{"formula": "AuI", "sg": "P4₂/ncm", "xc": "GGA-PBEsol", "volume [Å³/atom]": 31, "measured": "volume 32.48 Å³/atom (diffraction)"}
{"formula": "SnF₄", "sg": "I4/mmm", "xc": "MS2", "volume [Å³/atom]": 14, "measured": "volume 13.01 Å³/atom (diffraction)"}
{"formula": "spinel ZnMn₂O₄", "xc": "vdW-DF2", "volume [Å³/atom]": 12, "measured": "volume 10.80 Å³/atom (diffraction)"}
{"formula": "Ba₃NiTa₂O₉", "sg": "P-3m1", "xc": "BLYP", "volume [Å³/atom]": 14, "measured": "volume 13.53 Å³/atom (diffraction)"}
{"formula": "K3Cu3Th2S7", "sg": "Cmcm", "xc": "revPBE", "volume [Å³/atom]": 25, "measured": "K3Cu3Th2S7 (Pbcn): volume 23.32 Å³/atom (273 K, diffraction)"}
{"formula": "tetragonal TlInSe₂", "xc": "r2SCAN+rVV10", "volume [Å³/atom]": 28, "measured": "volume 27.90 Å³/atom (diffraction)"}
{"formula": "Sr2Nb2O7", "sg": "Cmc21", "xc": "r2SCANh", "volume [Å³/atom]": 14, "measured": "volume 13.58 Å³/atom (diffraction)"}
{"formula": "tolbachite (CuCl₂)", "xc": "PBE+D3", "volume [Å³/atom]": 22, "measured": "volume 21.92 Å³/atom (diffraction)"}